First-principles data

According to r2SCAN+rVV10, CoTeI in P3m1 has a volume of 26 Å³/atom.

Experimentally, SmOBr (P4/nmm) has a volume of 20.50 Å³/atom (diffraction). At the optB86b-vdW level, SmOBr in P4/nmm shows a volume of 20 Å³/atom.

At the r2SCAN level, Ra2LuNbO6 in Fm-3m shows a volume of 15 Å³/atom.

According to r2SCAN, Ta2V3B4 in Immm has a volume of 11 Å³/atom.

According to r2SCAN+U, ScMoBr6 in Pmma has a volume of 33 Å³/atom.

According to r2SCAN, Cu4Mn7O16 in P2/m has a volume of 10 Å³/atom.

According to r2SCAN+U, Mn2ReTcO6 in R3 has a volume of 11 Å³/atom.

At the r2SCAN+rVV10 level, TlIn5Se8 in C2/m shows a volume of 27 Å³/atom.

According to r2SCAN, Ba4Sr8Au3 in P-3m1 has a volume of 50 Å³/atom.

According to r2SCAN, Mn5Sb2O12 in R-3 has a volume of 11 Å³/atom.

According to r2SCAN, ZrTiC2 in Fd-3m has a volume of 12 Å³/atom.

At the r2SCAN level, EuCoO2 in P4/mmm shows a volume of 12 Å³/atom.

At the r2SCAN level, YB3C in Cmmm shows a volume of 11 Å³/atom.

At the r2SCAN+U+rVV10 level, Cs2CoMnCl6 in P-3m1 shows a volume of 27 Å³/atom.

As measured, CuF2 (P21/c) has a volume of 11.45 Å³/atom (diffraction). According to r2SCAN, CuF2 in Pna21 has a volume of 11 Å³/atom.

At the r2SCAN+U level, MgV2O3 in P63/mmc shows a volume of 10 Å³/atom.